DFT results

Na₂WTcO₆ (#14)
functional: r2SCAN+rVV10
net magnetic moment μ: 0.00 μ_B/atom

RbMnAs (#129)
functional: r2SCAN+rVV10
cell volume per atom: 26.1 A^3/atom
measured: volume 26.02 Å³/atom (diffraction)

Li₂AlCrO₄ (#166)
functional: r2SCAN+U
cell volume per atom: 8.4 A^3/atom

La2NiCoO6 (P21/c)
functional: r2SCAN+U
net magnetic moment μ: 0.30 μ_B/atom

HoAl₃C₃ (#194)
functional: PBE
ρ: 5.32 g/cm3
decomposition energy (negative if stable): -59 meV per atom
DOS at EF: 0.02 per eV per atom

wurtzite magnesium selenide (#186)
functional: derived from G₀W₀@HSE06
G0W0 correction to the HSE06 band gap: 1.09 eV

BiS (bismuth monosulfide) (#12)
functional: HSE06
calculated band gap: 0.00 eV

Lu₂Ag₂Tl (#127)
functional: r²SCAN
ΔEf: -0.29 eV/atom

CsGaSe₃ (#14)
functional: r²SCAN
net magnetic moment μ: 0.00 μ_B/atom

cubic thallium cadmium fluoride
functional: r2SCAN+rVV10
ΔEf: -2.27 eV/atom

NaAgCl₄ (#14)
functional: HSEsol
ΔEf: -0.83 eV/atom

KLiBe₂As₂ (#164)
functional: r²SCAN
ρ: 3.14 g/cm3
decomposition energy (negative if stable): 25 meV per atom
crystal binding energy relative to isolated atoms: 3.17 eV/atom

Tl₂CuCoFeS₄ (#93)
functional: HSE06+D3
ΔEf: -0.56 eV/atom

M-ytterbium tantalate
functional: r²SCAN
remark: the magnetic order is undecided
net magnetic moment μ: 0.17 μ_B/atom
measured: YbTaO4 (M' monoclinic, P2/c): saturation moment per atom 0.249 μB (powder, isothermal magnetization up to 14 T)

α-FASnI3 (#38)
functional: HSE06
calculated Eg (direct): 1.06 eV

KNaCr₂O₄ (#74)
functional: r²SCAN
highest magnetic moment on any atom: 2.56 μ_B
magnetization: 0.79 T
min(E_non-FM) − EFM: 1 meV per magnetic atom

CsCl-type sodium fluoride
functional: r2SCAN+D3
cell volume per atom: 10.6 A^3/atom
measured: NaF (Fm-3m): volume 12.49 Å³/atom (341 K, diffraction)

anti-K2NiF4-type K₄OBr₂
functional: HSE06
calculated Eg (direct): 2.19 eV

LiBF₄ (lithium tetrafluoroborate) (#148)
functional: HSE06
calculated Eg (direct): 11.25 eV

Li₂ZrCl₆ (lithium zirconium chloride) (#148)
functional: G₀W₀@r2SCAN, before the exciton
calculated G₀W₀ quasiparticle gap (excitonic effects neglected): 6.31 eV

SrCaRh4As4 (P4/mmm)
functional: r²SCAN
incompressibility: 79 GPa

Cs₂SrMn₄As₄ (#139)
functional: r2SCAN+rVV10
ΔEf: -0.77 eV/atom

SmGaSb₂ (#20)
functional: the learned potential PET-OMat, at its own relaxed structure and not DFT's
equilibrium volume predicted by a machine-learned interatomic potential: 26.62 A^3/atom
ML-potential energy of formation for structures optimised with the same potential: -0.624 eV/atom
MLIP energy above competing phases (MLIP-relaxed structures): 32 meV per atom
measured: volume 25.77 Å³/atom (295 K, diffraction)

K₂TeO₃ (potassium tellurite) (#147)
functional: r2SCANh
net magnetic moment μ: 0.00 μ_B/atom